Simulation summary

K$_{2}$MnS$_{2}$ (Ibam, No. 72), [100] axis strained uniaxially by -1.6% by PBEsol -> volume 26.1 Å³/atom; vs lab value: unstrained K2MnS2 (Ibam): volume = 27.06 Å³/atom (diffraction)